Compound & Symmetry & Case & Theory & Volume [Å³/atom] & experiment \\
\hline
La2Ti2O7 & #36 & ε_biax = -2.25% in the (001) plane & rev-vdW-DF2 & 12.6 & unstrained La2Ti2O7 (P21): volume = 12.65 Å³/atom (diffraction) \\
ordered Hf0.5Ti0.5NbSi2 & #6 & ε_biax = +1.5% in the (100) plane & PET-OMAD-S (machine-learned potential) & 15.7 & - \\